SnSiO4 (space group Cmmm) / DFT (PBEsol) / volume: 9.9 Å³ per atom
monoclinic Li$_2$TaNbO$_6$ (space group C2), ε_[010] = +0.5%, uniaxial / WC / calculated smallest direct gap: 3.691 eV
cubic zirconia / HSE06@PBE / calculated smallest direct gap: 5.606 eV [observed: ZrO2 (monoclinic, P21/c): smallest direct gap = 5.3 eV (electron energy loss spectroscopy)]
trigonal La$_5$YO$_9$ (space group P3m1) / SevenNet-0 (machine-learned potential) / volume: 16.2 Å³ per atom
rhombohedral LiMn$_3$Fe$_2$O$_8$ (space group R3m), pressure: 3 GPa / DFT (PBEsol) / volume: 9.3 Å³ per atom
antifluorite lithium telluride, pressure: 1 GPa / TASK / mean electron effective mass: 0.34 electron masses
monoclinic AlB$_4$N$_3$As$_2$ (space group Cm) / rev-vdW-DF2 / hole mass (harmonic mean over directions): 0.447 m_e
hexagonal GaBN$_2$ (space group P-62m) / rev-vdW-DF2 / volume: 11.5 Å³ per atom
monoclinic ZrPtSe$_4$ (space group P2/m), [001], [010] shear strain component = +2.25% / SevenNet-0+D3(BJ) (machine-learned potential) / lowest optical phonon at the zone centre (negative if imaginary): -27.21 cm⁻¹
hexagonal SrTiN$_2$ (space group P-6m2) / DFT (PBEsol) / density of states within about 0.2 eV of the Fermi level: 0.244 states/eV per atom / mean Fermi velocity: 2.465 10⁵ m/s
Pt3CuAl4 (space group R3) / EAM (force field) / volume: 14.9 Å³ per atom
rhombohedral RuBiO$_3$ (space group R-3) / PBE+D3(BJ) / formation energy: -0.88 eV per atom
orthorhombic K$_4$Bi$_3$ (space group Cmcm) / PET-OMat-S (machine-learned potential) / volume: 44.2 Å³ per atom
triclinic TaVMoO$_8$ (space group P1), P1 configuration, 80% heteroatomic pairs / DFT-LDA (remark: doubtful: it includes the strain energy of another functional's geometry) / formation energy: -2.64 eV per atom
CoCu3 (space group Pmmm), +1% biaxial strain in the (001) plane / MEAM (force field) / energy relative to the unstrained cell: 1.886 meV/atom / mean in-plane stress, positive in tension: 2.626 GPa
trigonal WMoSSe$_3$ (space group P3m1), ε_[11-20] = +2%, uniaxial / PBE+D3(BJ) / volume: 19.4 Å³ per atom